DFT results

| Compound | Symmetry | Theory | Result | experiment |
|---|---|---|---|---|
| Rh3La2Ge | R-3m | r²SCAN | unit-cell parameter a 5.729 Å; lattice constant c 12.01 Å; D_calc 9.616 g/cm3; average nearest-neighbor distance 2.709 Å; minimum distance from La to its nearest neighbors 2.932 Å; maximum distance from La to its first-shell neighbors 3.412 Å | - |
| Cr3Si | Pm-3n | PBEsol | average volume per atom 11.1 Å³ per atom | volume 11.81 Å³/atom (diffraction) |
| V3Ti2CN4 | P-6m2 | r²SCAN | lowest optical phonon frequency at Γ (imaginary shown as negative) 113.9 cm⁻¹ | - |
| GaTaZr | P4/nmm | PBEsol | DOS within ~0.2 eV of EF 0.798 states/eV per atom; single-crystal elastic constant C11 172.2 GPa; single-crystal elastic constant C12 175.8 GPa; single-crystal elastic constant C13 80.50 GPa; single-crystal elastic constant C33 300.6 GPa; single-crystal elastic constant C44 71.62 GPa | - |